Calculated properties

| crystal | space group | system | experiment | theory | calculated band gap [eV] |
|---|---|---|---|---|---|
| B11 TiAg | P4/nmm, #129 | -1.6% uniaxial strain along [110] | - | LAK | 0.00 |
| monoclinic Cu2SiS3 | Cc | at 2.5 GPa | Cu2SiS3 (Cc) at ambient pressure: band gap 2.56 eV (powder) | HSE06 hybrid DFT | 2.66 |